crystal & symmetry & system & observed & functional & remark & result \\
\hline
MgHf2TaN4 & P4/mmm, No. 123 & - & - & r2SCAN meta-GGA & - & volume 11.0 A^3/atom \\
La4Os12Ir3As49 & R3, No. 146 & - & - & r2SCAN meta-GGA & - & net magnetization 0.00 μB/atom \\
Pa2CuAu3 & Fmmm, No. 69 & - & - & r2SCAN meta-GGA & the magnetic order is undecided & net magnetization 0.00 μB/atom \\
Ti4AlC3 & P63/mmc, No. 194 & Vac_Al^{0} center & - & r2SCAN meta-GGA & - & ΔM_tot per vacancy 0.00 μB \\
CoMn3MoN5 & Pnma, No. 62 & - & - & r2SCAN meta-GGA & - & B_0 224 GPa \\
La2Ce4O11 & C2/m, No. 12 & - & - & r2SCAN meta-GGA & - & B_0 154 GPa \\
Na2LiY2B3N6 & Pn-3m, No. 224 & - & - & r2SCAN meta-GGA & - & shear modulus of elasticity 54 GPa; Young's modulus 138 GPa \\
CuGa3As2Se2 & P-4m2, No. 115 & - & - & r2SCAN meta-GGA & - & shear modulus of elasticity 39 GPa; Young's modulus 98 GPa \\
Y2Os3Si5 & P4/mnc, No. 128 & - & - & r2SCAN meta-GGA & - & mass density 9.10 g/cm³; energy relative to competing phases -32 meV atom⁻¹; cohesive energy (E_coh) 6.37 eV/atom; N(E_F) 0.26 per eV per atom \\
Ba2MoO5 & Pna21, No. 33 & - & - & r2SCAN+U & - & volume 15.5 A^3/atom \\
AgCu2PS4 & Pmn21, No. 31 & - & - & r2SCAN meta-GGA & - & net magnetization 0.00 μB/atom \\
Cs8(N3)7(OH) & Pmm2 & - & - & r2SCAN meta-GGA & - & volume 22.2 A^3/atom \\
WCrCo2B2 & Pmn21, No. 31 & - & - & r2SCAN meta-GGA & - & mass density 10.76 g/cm³; energy relative to competing phases 44 meV atom⁻¹; cohesive energy (E_coh) 5.83 eV/atom; N(E_F) 0.53 per eV per atom \\
PbUO4 & Pbcm, No. 57 & - & - & DD-r2SCANH with spin-orbit coupling & - & lowest direct band-to-band transition energy minus band gap in DD-r2SCANH 0.05 eV \\
Fe3Ni20B6 & Fm-3m, No. 225 & - & - & r2SCAN meta-GGA & - & shear modulus of elasticity 98 GPa; Young's modulus 259 GPa \\
Ga13Al14Ge2As27 & R3, No. 146 & - & - & r2SCANh & - & volume 22.7 A^3/atom \\
Cu9Mg2GaSn4Te16 & P-4, No. 81 & - & - & r2SCAN meta-GGA & - & formation energy from the elements -0.29 eV/atom \\
SnS & R3m & - & SnS (Pnma): volume = 24.19 Å³/atom (diffraction) & r2SCAN+rVV10 & - & volume 24.5 A^3/atom \\
ordered Cs0.5K0.5InF3 & P21/m, No. 11 & - & - & r2SCAN+rVV10 & - & formation energy from the elements -2.77 eV/atom \\
Mo3Au2Si6 & I4/mmm, No. 139 & - & - & r2SCAN meta-GGA & - & mass density 8.97 g/cm³; energy relative to competing phases 153 meV atom⁻¹; cohesive energy (E_coh) 4.94 eV/atom; N(E_F) 0.47 per eV per atom \\
ordered Hg0.6Zn0.4BeTe2 & I-42d, No. 122 & - & - & r2SCAN meta-GGA & - & mass density 6.30 g/cm³; energy relative to competing phases 21 meV atom⁻¹; cohesive energy (E_coh) 2.69 eV/atom \\
Ti10Mo6N15 & P4/mmm & - & - & r2SCAN meta-GGA & - & calculated bandgap 0.00 eV \\
ordered Sn0.5Ge0.5O2 & Cmmm, No. 65 & - & - & r2SCAN meta-GGA & - & volume 10.7 A^3/atom \\
Zr3NbMoMnGe3 & Immm, No. 71 & (001) surface & - & r2SCAN meta-GGA & - & work function Φ 3.27 eV \\